How well do first-principles methods describe K2[B(OH)3](C4H2O4) (P212121)?

Volume: calculated: r2SCAN meta-GGA 11.65 Å³/atom; r²SCAN+rVV10 11.18 Å³/atom | expt.: 11.74 Å³/atom (296 K, diffraction)